Calculated properties

crystal & space group & system & functional & remark & result & measured \\
\hline
PbCsCl2Br & P4/mmm, tetragonal & -3% uniaxial strain along [100] & DFT-PBEsol & - & atomic volume 36.4 A^3/atom & - \\
TiSiO4 & C2 & +1.5% biaxial strain in the (100) plane & DFT-PBE & - & calculated energy gap 3.42 eV & - \\
HfZrTi2W8 & P3m1 & -2.4% biaxial strain in the (0001) plane & DFT-PBE & - & atomic volume 17.5 A^3/atom & - \\
K2CdSe2O6 & R-3m & +1% biaxial strain in the (0001) plane & DFT-PBE & - & a 5.855 Å; c-axis length 19.27 Å; density ρ 3.870 g/cm^3; mean nearest-neighbour distance 1.998 Å; shortest O–neighbor distance in the first coordination shell 1.731 Å; maximum first-shell bond length around oxygen 1.731 Å & unstrained K2CdSe2O6 (R-3m): a = 5.697, c = 18.949 Å (298 K, diffraction) \\
TaKO3 & Pm-3m, cubic & +1.5% uniaxial strain along [110] & DFT-PBEsol & - & min. optical phonon freq. at Γ (imag. as negative) -37.42 cm-1; mean high-frequency relative permittivity 5.573; static refractive index n(0) averaged over directions 2.361 & unstrained TaKO3 (Pm-3m): electronic permittivity = 4.592, refractive index = 2.2 (at 632.8 nm) \\
rock-salt HfN & - & - & DFT (LDA) & doubtful: the pseudopotential, basis or grid may have caused an error & E_form -2.21 eV/atom & formation enthalpy = -88.24 kcal/mol (cubic) \\
Mg2WB6 & P6/mmm & - & DFT-PBE & - & atomic volume 9.3 A^3/atom & - \\
Ge3Si & R3m & +2.4% biaxial strain in the (11-20) plane & DFT-PBEsol & - & min. optical phonon freq. at Γ (imag. as negative) 68.36 cm-1 & - \\
In2PAs & P3m1 & - & DFT-PBEsol & - & atomic volume 26.8 A^3/atom & - \\
SnGeS2Se2 & - & sheet & DFT-PBE & - & average two-dimensional elastic modulus E2D 63.56 N/m & - \\
NbHf5C6 & C2/m, monoclinic & +1% biaxial strain in the (001) plane & DFT-r2SCAN & - & a 17.09 Å; length of lattice vector b 3.288 Å; c-axis length 5.621 Å; density ρ 11.81 g/cm^3; mean nearest-neighbour distance 2.300 Å; shortest C–neighbor distance in the first coordination shell 2.279 Å & - \\
GaGe & F-43m, cubic & - & rSCAN & - & density of states N(E) averaged over approximately EF ± 0.2 eV 0.570 states/eV per atom; average band velocity magnitude at EF 7.808 10⁵ m/s & - \\
orthorhombic SnSe & Pnma, orthorhombic & - & rVV10 & - & atomic volume 28.9 A^3/atom & SnSe (Fm-3m): volume = 27.27 Å³/atom (diffraction) \\
MnCoAgSn & F-43m & - & SCAN & - & density of states N(E) averaged over approximately EF ± 0.2 eV 0.362 states/eV per atom; average band velocity magnitude at EF 6.451 10⁵ m/s; spin polarisation near the Fermi level -37.33 %; maximum site-projected spin moment 4.009 μB & - \\
Cu3AgO2 & R-3m, rhombohedral & - & AM05 & - & bulk elastic modulus 93 GPa & - \\
Zn4MgS5 & R3m, rhombohedral & - & DFT-PBE & - & E_form -0.94 eV/atom & - \\